DFT results

PBEsol gives cubic HfRh2Cu (space group Fm-3m) a formation enthalpy of -0.6 eV per atom.
r²SCAN gives Ra2LaMoO6 (space group Fm-3m) (-1% biaxial strain in the (001) plane) a density of states N(E) averaged over approximately E_F ± 0.2 eV of 0.406 states/eV per atom, a total energy per atom referenced to zero strain of 3.001 meV/atom and a ⟨σ_∥⟩ (tension positive) of -3.008 GPa.
r²SCAN predicts that HfZr2C2 (space group R-3m) has a ρ_ph(300 K) in the ab plane of 17.43 μΩ cm, a ρ_ph(300 K) along c of 36.52 μΩ cm, an EPC constant λ of 0.199 and a mean free path l_e of conduction electrons at room temperature of 10.20 nm.
Experimentally, unstrained Mn3Ge (phase not stated) has a band gap of 0 eV (a metal, no gap). HSEsol predicts that L12 Mn3Ge (space group Pm-3m) (ε_biax = +1% in the (001) plane) has a computed band gap of 0.0 eV.
r²SCAN gives tetragonal AgNi2Co3 (space group P4/mmm) (remark: without LO-TO splitting) an ω_max(Γ) of 265 cm⁻¹.
HSE06 predicts that orthorhombic BaAg3Sn (space group Fmm2) has a computed band gap of 0.0 eV.
LDA predicts that rhombohedral K4CdP2 (space group R-3m) has a mean atomic volume of 33 Å3/atom.
PET-OMat-S+D3(BJ) (machine-learned potential) gives orthorhombic Cu2MgTiS2Se2 (space group Fmm2) a compression modulus of 74 GPa.
r²SCAN gives hexagonal Ta2HfB6 (space group P6/mmm) (in the unit cell of Ta2NbB6) a ρ_ph(300 K) in the ab plane of 7.519 μΩ cm, a ρ_ph(300 K) along c of 7.264 μΩ cm, an EPC constant λ of 0.500 and a mean free path l_e of conduction electrons at room temperature of 11.50 nm.
r²SCAN gives tetragonal Sr4GeS5 (space group I4) (at 2 GPa) a mean atomic volume of 26 Å3/atom.
DD-RSH-CAM predicts that orthorhombic GaAl4PAs4 (space group Imm2) (at 1.5 GPa) has a computed minimum vertical band gap of 2.409 eV.
PBEsol predicts that tetragonal Ni2In2SnSb (space group P-4m2) has a mean atomic volume of 20 Å3/atom.
LDA gives NaGaPH (space group P3m1) a formation enthalpy of -0.4 eV per atom.
r²SCAN predicts that tetragonal Rh3Pt (space group I4/mmm) has a (ρλ)_ab of 3.518 10⁻¹⁶ Ω m² and an out-of-plane (c-axis) ρλ product of 3.973 10⁻¹⁶ Ω m².
When CaAgP (P-62m) is measured, the volume is 19.93 Å³/atom (diffraction). SCAN+rVV10 gives hexagonal CaAgP (space group P63/mmc) a mean atomic volume of 21 Å3/atom.
HSEsol predicts that Ir7In (space group Fm-3m) has a frequency of the lowest Γ-point optical mode (negative values denote imaginary frequencies) of 96.67 cm⁻¹.
r²SCAN predicts that Ba2Li (space group I4/mcm) (on the lattice of Ba2Zn) (remark: without LO-TO splitting) has an ω_max(Γ) of 247 cm⁻¹.
PBEsol gives triclinic MgZnSeS (space group P1) (+2.4% (001) biaxial strain, out-of-plane dimension fixed) (remark: without LO-TO splitting) an ω_max(Γ) of 327 cm⁻¹.
PBEsol predicts that Al4NPAs2 (space group P-42m) has a density of states N(E) averaged over approximately E_F ± 0.2 eV of 0.039 states/eV per atom.
r²SCANh gives monoclinic TlInPbBr2I2 (space group Cm) a ΔE_mix vs. C2/m In2PbBr2I2 and C2/m Tl2PbBr2I2 of -1.258 meV/atom.
LDA predicts that PdPtGeSi (space group Pmc21) (remark: doubtful: it includes the strain energy of another functional's geometry) has a formation enthalpy of -0.6 eV per atom.
PBEsol predicts that orthorhombic Sc9NiPd2 (space group Immm) has a formation enthalpy of -0.4 eV per atom.
BEEF-vdW predicts that rhombohedral La2IrTe (space group R-3m) has a frequency of the lowest Γ-point optical mode (negative values denote imaginary frequencies) of 73.70 cm⁻¹.
r²SCAN predicts that orthorhombic HfNb5Pd2 (space group Immm) (remark: doubtful: the cell and its end members may not have kept one structure) has a ΔE_mix vs. Cmmm Nb3Pd and Cmmm Hf3Pd of 82.21 meV/atom.
PET-OMAD-S (machine-learned potential) predicts that tetragonal NaCdP (space group P4/nmm) has a G_VRH of 19.43 GPa, a Hill Young's modulus E_H of 50.18 GPa, an elastic modulus C11 of 83.07 GPa, an elastic modulus C12 of 15.19 GPa, an elastic modulus C13 of 23.96 GPa and an elastic modulus C33 of 68.84 GPa.
SOGGA predicts that orthorhombic Y3Ag2 (space group Cmmm) has a density of states N(E) averaged over approximately E_F ± 0.2 eV of 0.932 states/eV per atom.
HSE06+D3(BJ) gives rhombohedral HfZrSnS6 (space group R3) a formation enthalpy of -1.4 eV per atom.
PBEsol0+SOC predicts that tetragonal MgCd4O5 (space group I-4) (uniaxial ε_[001] = -2.25%, ε_⊥ = 0) has a computed minimum vertical band gap of 2.256 eV, a total energy per atom referenced to zero strain of 3.147 meV/atom and a uniaxial stress σ (positive in tension) of -3.061 GPa.
PBEsol predicts that orthorhombic La4CuIn3 (space group Pmm2) has a mean atomic volume of 30 Å3/atom.
GFN1-xTB (tight binding) predicts that trigonal TiPt2Se6 (space group P-3m1) (at 8 GPa) has a mean atomic volume of 17 Å3/atom.
PBEsol gives cubic NbTa2 (space group Fd-3m) (in the unit cell of ZrTa2) a density of states N(E) averaged over approximately E_F ± 0.2 eV of 1.380 states/eV per atom, an intraband plasma frequency ω_p (isotropic average) of 3.446 eV and an orientationally averaged ρλ figure of merit of 10.77 10⁻¹⁶ Ω m².
r²SCAN gives tetragonal BaMgCu (space group P4/nmm) a mass density of 4.106 g/cm³, an average nearest-neighbor distance ⟨d_NN⟩ of 2.952 Å, a lattice parameter a of 4.356 Å, a unit-cell parameter c of 9.597 Å and a ⟨d_NN⟩ (Cu site, 4-fold coordination) of 2.734 Å.